formula & symmetry & case & functional & result & experiment \\
\hline
Ni2InBi & Pmn21 & - & DFT-PBE & near-Fermi-level density of states (DOS, window half-width ≈ 0.2 eV) 0.672 states/eV per atom & - \\
MgCdZn$_2$O$_4$ & No. 38 & under uniaxial strain of +1.5% in the [010] direction, other dimensions fixed & HSE06@PBE & calculated minimum direct band gap 2.212 eV & - \\
V6GaSi & Pm-3 & - & DFT (LDA) & near-Fermi-level density of states (DOS, window half-width ≈ 0.2 eV) 1.624 states/eV per atom & - \\
gallium(III) sulfide & No. 167 & - & DFT-PBE & calculated band gap E$_g$ 0.29 eV & Ga2S3 (monoclinic, Cc): band gap = 3.05 eV (single crystal, 300 K, thermoreflectance) \\
Cu$_2$InAlO$_4$ & No. 164 & uniaxially strained by -1% along [0001] & PBE+D3(BJ) & calculated minimum direct band gap 1.296 eV & - \\
WGeO$_4$ & No. 52 & - & HSE06@PBE & calculated minimum direct band gap 2.359 eV & - \\
ordered CdSe$_{0.5}$Te$_{0.5}$ & No. 160 & same cell size and shape as Hg$_2$SeTe & DFT-PBE & average nearest-neighbor distance 2.750 Å; average distance from the Cd site to its 4 nearest neighbors 2.799 Å & - \\
ScAlSb$_2$ & No. 156 & - & DFT-HSE06 & calculated minimum direct band gap 1.951 eV & - \\